Simulation summary

Within r2SCAN+U+rVV10, orthorhombic TlFeCl3 (space group Cmmm, No. 65) is found to have a largest atomic moment of 3.56 μB, a magnetisation of 0.00 T and a lead of parallel spins over the best other order of -70 meV per magnetic atom.

orthorhombic Cs4Ni3F10 (space group Cmce, No. 64) was studied in r2SCAN+U, where its largest atomic moment equals 1.73 μB, its magnetisation equals 0.00 T and its lead of parallel spins over the best other order equals -14 meV per magnetic atom.

hexagonal RaCrO3 (space group P6_3/mmc, No. 194) was studied in r2SCAN+U, where its largest atomic moment equals 1.75 μB, its magnetisation equals 0.32 T, its size of the spin polarisation at Fermi level equals 100 % and its lead of parallel spins over the best other order equals 7 meV per magnetic atom.

Within r2SCAN meta-GGA, NdMn6Sn6 (space group Immm) (remark: 4f moments left out) is found to have a largest atomic moment of 3.82 μB, a magnetisation of 0.95 T, a size of the spin polarisation at Fermi level of 28 % and a lead of parallel spins over the best other order of 9 meV per magnetic atom. Experiment gives NdMn6Sn6 (Immm) a saturation moment per atom of 1.154 μB (2 K, magnetization isotherms).

monoclinic Na3RuO4 (space group P2/c, No. 13) was studied in DFT (PBE), where its largest atomic moment equals 1.30 μB, its magnetisation equals 0.00 T and its lead of parallel spins over the best other order equals -125 meV per magnetic atom.

rhombohedral MgMnFeOsO6 (space group R3, No. 146) was studied in r2SCAN meta-GGA, where its largest atomic moment equals 3.93 μB, its magnetisation equals 0.33 T and its lead of parallel spins over the best other order equals -33 meV per magnetic atom.

cubic TiVRhAl (space group F-43m, No. 216) was studied in DFT (PBE), where its largest atomic moment equals 2.13 μB, its magnetisation equals 0.59 T and its lead of parallel spins over the best other order equals 48.6 meV per magnetic atom.

Within r2SCAN meta-GGA, cubic Ti6GeSb (space group Pm-3, No. 200) is found to have a largest atomic moment of 0.60 μB, a magnetisation of 0.46 T, a size of the spin polarisation at Fermi level of 5 % and a lead of parallel spins over the best other order of 5 meV per magnetic atom.

Within r2SCAN+rVV10, rhombohedral Ta3Co2Si2Te2 (space group R3m, No. 160) (remark: the magnetic order is undecided) is found to have a largest atomic moment of 0.24 μB, a magnetisation of 0.03 T, a size of the spin polarisation at Fermi level of 2 % and a lead of parallel spins over the best other order of 0.0 meV per magnetic atom.

tetragonal TlBa2PrCu2O7 (space group P4/mmm, No. 123) was studied in r2SCAN meta-GGA (remark: 4f moments left out), where its largest atomic moment equals 0.49 μB, its magnetisation equals 0.00 T and its lead of parallel spins over the best other order equals -54 meV per magnetic atom.

tetragonal Gd3Pt5Se (space group I4/mmm, No. 139) was studied in r2SCAN meta-GGA, where its largest atomic moment equals 7.03 μB, its magnetisation equals 1.37 T, its size of the spin polarisation at Fermi level equals 3 % and its lead of parallel spins over the best other order equals -4 meV per magnetic atom.

Within r2SCAN+U, orthorhombic Ca2Fe2O5 (space group Pmn2_1, No. 31) is found to have a largest atomic moment of 3.73 μB, a magnetisation of 0.00 T and a lead of parallel spins over the best other order of -265 meV per magnetic atom. When Ca2Fe2O5 (Pnma) is measured, the ordered moment is 4.5 μB (for Fe, 4.2 K).

Within r2SCAN+U, elpasolite K2NaNiF6 is found to have a largest atomic moment of 2.23 μB and a magnetisation of 0.25 T.

monoclinic V4FeIrSi2 (space group Pm, No. 6) was studied in r2SCAN meta-GGA, where its largest atomic moment equals 2.03 μB, its magnetisation equals 0.16 T and its size of the spin polarisation at Fermi level equals 4 %.

monoclinic Li2MnS3 (space group C2/m, No. 12) was studied in r2SCAN meta-GGA, where its largest atomic moment equals 2.99 μB, its magnetisation equals 0.00 T and its lead of parallel spins over the best other order equals -3.3 meV per magnetic atom.

Within r2SCAN meta-GGA, monoclinic Ca2CoNi2Rh (space group C2/m, No. 12) is found to have a largest atomic moment of 1.83 μB, a magnetisation of 0.27 T, a size of the spin polarisation at Fermi level of 26 % and a lead of parallel spins over the best other order of 42 meV per magnetic atom.

triclinic Cs3NiCoO5 (space group P1, No. 1) was studied in r2SCAN+U, where its largest atomic moment equals 2.85 μB, its magnetisation equals 0.05 T and its lead of parallel spins over the best other order equals -133 meV per magnetic atom.

Within r2SCAN+U, monoclinic CrTiO3 (space group Cc, No. 9) (remark: the magnetic order is undecided) is found to have a largest atomic moment of 2.37 μB, a magnetisation of 0.46 T and a lead of parallel spins over the best other order of -39.2 meV per magnetic atom.

tetragonal LiMn2AgSb2 (space group P4_222, No. 93) was studied in r2SCAN meta-GGA, where its largest atomic moment equals 4.28 μB, its magnetisation equals 0.00 T and its lead of parallel spins over the best other order equals -223 meV per magnetic atom.

Within r2SCAN meta-GGA, monoclinic K2Ag2F9 (space group Cm, No. 8) (remark: the magnetic order is undecided) is found to have a largest atomic moment of 0.48 μB, a magnetisation of 0.06 T and a lead of parallel spins over the best other order of 0.0 meV per magnetic atom.

Within r2SCAN meta-GGA, tetragonal Cu2FeSiS4 (space group P-4m2, No. 115) is found to have a largest atomic moment of 3.36 μB, a magnetisation of 0.00 T, a size of the spin polarisation at Fermi level of 0.0 % and a lead of parallel spins over the best other order of -252 meV per magnetic atom. Experiment gives Cu2FeSiS4 (Pmn21) an ordered moment of 2.9 μB (for Fe, give or take 0.1, at 2 K, by neutron diffraction, on a powder).

spinel CoCr2O4 (space group Fd-3m, No. 227) was studied in r2SCAN+U, where its largest atomic moment equals 2.48 μB, its magnetisation equals 0.48 T and its lead of parallel spins over the best other order equals -50 meV per magnetic atom. In the lab, it shows a saturation moment per atom of 0.01143 μB (normal cubic spinel, single crystal, magnetometry).

triclinic Ag3Co2F7 (space group P1, No. 1) was studied in r2SCAN+U, where its largest atomic moment equals 2.62 μB, its magnetisation equals 0.00 T and its lead of parallel spins over the best other order equals -6 meV per magnetic atom.

K2PdP2 (space group Cmcm) was studied in r2SCAN+rVV10, where its largest atomic moment equals 0.10 μB, its magnetisation equals 0.06 T and its size of the spin polarisation at Fermi level equals 24 %.